DFT results

At the TPSS level, Ag6CTe in P-6m2 (remark: doubtful: it includes the strain energy of another functional's geometry) shows a formation energy per atom of 0.7 eV/atom.

According to GGA-PBEsol, GeFe2O4 in Fd-3m (opposite spins on successive (001) layers) has a density of 5.649 g/cm^3 and a mean nearest-neighbour distance of 1.876 Å. In the lab, GeFe2O4 (spinel, Fd-3m) shows a density of 5.55 g/cm³.

According to GGA-PBEsol, ordered Ge0.125Si0.875 in Cm (pressure: 2 GPa) has a theoretical bandgap of 0.4 eV.

According to r²SCAN, W3Zr2Si4 in C2/m has a cell parameter a of 12.87 Å, a b-axis length of 4.668 Å, a c-axis length of 4.957 Å, a density of 9.854 g/cm^3, a mean nearest-neighbour distance of 2.615 Å and a lattice angle β of the conventional cell of 106.7 degrees.

According to RPBE, a sheet of ZrSnS2Se2 (+3% equibiaxial in-plane strain) has a theoretical smallest valence-to-conduction band gap at the same k-point of 0.417 eV.

According to MACE-MPA-0 (machine-learned potential), Ba3Sr2Bi3 in P-4m2 has a formation energy per atom of -0.7 eV/atom.

At the HSE06@PBE level, HfGeZr2O8 in P1 (uniaxial strain ∥ [100]: +1.5%, transverse dimensions constant) shows a theoretical smallest valence-to-conduction band gap at the same k-point of 5.739 eV.

At the GGA-PBEsol level, Ba3Ti2SnO9 in Pmm2 (+1.5% uniaxial strain along [010]) shows a cell parameter a of 4.007 Å, a b-axis length of 12.19 Å, a c-axis length of 4.064 Å, a density of 6.445 g/cm^3, a mean nearest-neighbour distance of 2.118 Å and a d_min(Sn–first shell) of 2.003 Å.

According to LDA, MgCd2SnO4 in P3m1 (fixed MgCd2ZnO4 cell) has an average DOS within approximately ±0.2 eV of the Fermi level of 0.106 states/eV per atom.

According to LDA, MnNBr in P-6m2 (pressure: 1 GPa) (remark: not the ground state) has a largest atomic spin magnetic moment of 4.676 Bohr magnetons.

At the PBE+D3(BJ) level, BiTe3 in R3m shows a mean atomic volume of 32 Å³/atom.

At the GGA-PBEsol level, tetragonal ZrOS in P4/nmm shows a mean atomic volume of 13 Å³/atom. In experiments on ZrOS (P213), the volume is 15.40 Å³/atom (diffraction).

According to GFN1-xTB (tight binding), luberoite (Pt5Se4) (-1.5% biaxial strain parallel to (001)) has a mean atomic volume of 19 Å³/atom. Experiment gives unstrained Pt5Se4 (P21/c) a volume of 18.35 Å³/atom (diffraction).

According to PET-OMat-S (machine-learned potential), Co3NiSi8 in Cmmm has a mean atomic volume of 13 Å³/atom.

At the EAM (force field) level, Ag2Cu2Al in Immm shows a shear modulus (VRH average) of 31.65 GPa, an aggregate Young's modulus Y (VRH) of 87.32 GPa, a Poisson's ratio from the Hill-averaged bulk and shear moduli of 0.379, an isotropic aggregate V_P of 4.489 km s⁻¹, a transverse sound velocity v_t of the polycrystalline aggregate of 1.980 km s⁻¹ and a Debye temperature from elastic wave velocities of 268.6 K.

According to HSE06@PBE, ordered GaTe0.5Se0.5 in P3m1 (P3m1 ordering, 0% unlike pairs) has a theoretical bandgap of 0.9 eV. Experimentally, GaTe0.5Se0.5 (alloy, monoclinic, C2/m) has a band gap of 1.8 eV (nanostructure, photoluminescence).

At the HSE level, a sheet of BiSbS3 shows a theoretical smallest valence-to-conduction band gap at the same k-point of 1.901 eV.

At the GFN1-xTB (tight binding) level, Ti4NbN5 in C2/m shows a shear modulus (VRH average) of 123.2 GPa, an aggregate Young's modulus Y (VRH) of 315.4 GPa, a Poisson's ratio from the Hill-averaged bulk and shear moduli of 0.280, an isotropic aggregate V_P of 7.655 km s⁻¹, a transverse sound velocity v_t of the polycrystalline aggregate of 4.233 km s⁻¹ and a Debye temperature from elastic wave velocities of 686.5 K.

At the B3LYP level, B20 RuGe in P213 (remark: doubtful: the step to a band edge, which was taken from another method's bands, may not hold here) shows a theoretical bandgap of 1.0 eV. Experiment gives it a band gap of 0.15 eV (B20 cubic, ceramic, electrical resistivity).

At the GGA-PBEsol level, tetrataenite (NiFe) (uniaxial [001] strain of +1.6%) shows an average DOS within approximately ±0.2 eV of the Fermi level of 0.645 states/eV per atom, an average Fermi velocity of 4.557 10⁵ m/s, a near-E_F spin polarization of -29.93 %, a largest atomic spin magnetic moment of 2.525 Bohr magnetons, an E_strained − E_unstrained of 1.882 meV/atom and a uniaxial stress σ (positive in tension) of 3.523 GPa. In the lab, unstrained NiFe (alloy, Fm-3m) shows an ordered moment of 2.6 μB (for Fe, neutron diffuse scattering).

According to HSE06@PBE, ordered KTa0.5Nb0.5O3 in P4/mmm has a theoretical bandgap of 3.5 eV. In experiments on KTa0.5Nb0.5O3 (alloy), the band gap is 3.6 eV.

According to MACE-MPA-0 (machine-learned potential), ScGaN2 in P4/mmm has a mean atomic volume of 11 Å³/atom.

According to vdW-DF-C09, Ge2SbGaTe5 in P3m1 (-1% biaxial strain parallel to (0001)) has a mean atomic volume of 28 Å³/atom.

At the LDA level, Ba2HfZrO6 in P4/mmm (at 3 GPa) (remark: doubtful) shows a direction-averaged hole mass m_h (harmonic mean) of 1.155 m_0.

At the r²SCAN level, a sheet of HfPtS2Se2 (+0.8% equibiaxial in-plane strain) (remark: doubtful) shows a valence band maximum below the vacuum level of 6.1 eV.

At the r²SCAN level, La3Pt3Bi4 in I-43d shows a formation energy per atom of -1.0 eV/atom.

According to r²SCAN, LiH2OCl in Cmcm has a mean atomic volume of 11 Å³/atom. Experiment gives it a volume of 11.26 Å³/atom (173 K, diffraction).

At the r²SCAN level, Li2PbWO6 in P4/m (fixed Li2GeWO6 cell) (remark: doubtful) shows a direction-averaged hole mass m_h (harmonic mean) of 1.226 m_0.

According to MACE-MPA-0 (machine-learned potential), Mg3GeZn2O6 in P1 (remark: without LO-TO splitting) has a highest-frequency Γ mode without LO–TO splitting of 569 cm^-1.

According to PET-MAD-S 1.6 (machine-learned potential), ordered In0.5Ga0.5P0.75Sb0.25 in Pm has a softest optical mode frequency at q = 0 (negative if unstable) of 39.08 cm^-1.

According to LDA, K2WCl6 in Fm-3m has a mean atomic volume of 23 Å³/atom.

According to GGA-PBE, CaAl2ZrO6 in R32 has a theoretical bandgap of 3.7 eV.